Computed values

We ran DFT-r2SCAN on NiPd2Te2 (Ibam, no. 72) and found that its magnetic moment per atom is 0.0 μB/atom.

When Ta2Pt3S8 (Pbam, no. 55) is calculated with DFT-r2SCAN, the magnetic moment per atom is 0.0 μB/atom.

We ran DFT-HSE06 on AsSeCl (P21/c) and found that its calculated energy band gap is 2.2 eV.

When RbBaAs (P63/mmc, no. 194) is calculated with HSE06+D3, the volume per atom is 32 Å^3/atom.

When alpha-manganese(II) telluride (P63/mmc, no. 194) is calculated with DFT-HSE06, the magnetic moment per atom is 0.0 μB/atom.

When NaGeCl3 (R3c, no. 161) is calculated with r2SCAN+rVV10, the magnetic moment per atom is 0.0 μB/atom.

We ran DFT-r2SCAN on tantalum monocarbide (TaC) (P63/mmc, no. 194) and found that its volume per atom is 11 Å^3/atom. Experiment gives TaC (Fm-3m) a volume of 11.04 Å³/atom (diffraction).

When K5Li4Au (P-3m1) is calculated with DFT-r2SCAN, the density is 1.60 g/cm^3, the decomposition energy ΔE_d (compound minus competing phases) is 79 meV/atom, the cohesive energy is 1.48 eV/atom and the density of states at the Fermi level is 0.47 per eV per atom.

We ran DFT-HSE06 on Au4P2S6 (C2/m, no. 12) and found that its calculated energy band gap is 2.1 eV.

We ran r2SCAN+rVV10 on TlHf2Se6 (Immm, no. 71) and found that its density is 7.79 g/cm^3, its decomposition energy ΔE_d (compound minus competing phases) is 12 meV/atom, its cohesive energy is 4.66 eV/atom and its density of states at the Fermi level is 0.07 per eV per atom.

When TiTeSe (P21/m, no. 11) is calculated with DFT-r2SCAN, the solar absorptance α_s (flat surface) is 58 % and the daylight transmittance at a film thickness of 200 nm is 0.0 %.

We ran rev-vdW-DF2 on PSBr (Pbcm, no. 57) and found that its magnetic moment per atom is 0.0 μB/atom.

We ran DFT-r2SCAN on TcOs3 (P63/mmc, no. 194) and found that its E_form is -0.1 eV/atom.

We ran DFT-r2SCAN on ScAl2BO2 (P-3m1) and found that its magnetic moment per atom is 0.0 μB/atom.

We ran r2SCAN+rVV10 on Ra2ScPaO6 (Fm-3m, no. 225) and found that its E_form is -3.7 eV/atom.

We ran DFT-HSE06 on BaPb2BrF5 (P4/mmm, no. 123) and found that its calculated energy band gap is 3.8 eV.